Task: estimate the DFT-LDA result for Ge3PbSi2 [P3m1].
Answer: average volume per atom 23.1 Å^3/atom

Task: estimate the MS-PBEl result for lanthanum yttrium bismuth oxide (La4YBiO6) [C2/m] (remark: doubtful: it includes the strain energy of another functional's geometry).
Answer: E_f -2.61 eV per atom

Q: What does GGA-PBEsol give for potassium calcium phosphide (KCaP) [P4/nmm]?
A: The second-order elastic constant C33 is 94.30 GPa, the second-order elastic constant C44 is 20.05 GPa, the Hill-averaged Poisson ratio is 0.233, the longitudinal sound velocity vl (polycrystalline) is 5.218 km s⁻¹, the transverse acoustic velocity vT in polycrystalline form is 3.078 km s⁻¹ and the Debye temperature derived from elastic moduli is 341.5 K.

Q: What does r²SCAN+rVV10 give for VFe4AlSi2 [R-3m]?
A: The average volume per atom is 10.6 Å^3/atom.

Q: What does r2SCAN meta-GGA give for lead strontium sulfide (Pb2SrS3) [Immm]?
A: The direction-averaged hole mass mh (harmonic mean) is 0.286 m_e.

Task: estimate the HISS result for SrLiAuGeS2Se2 [P1].
Answer: bulk elastic modulus 34 GPa

Q: What does GGA-PBEsol give for lead germanide (Pb3Ge5) [Pmm2]?
A: The average volume per atom is 29.1 Å^3/atom.

Task: estimate the GGA-PBEsol result for cesium iodate (CsIO3) [Pmn2_1].
Answer: average volume per atom 19.7 Å^3/atom
In experiments on CsIO3 (R3m), the volume is 20.37 Å³/atom (296 K, diffraction).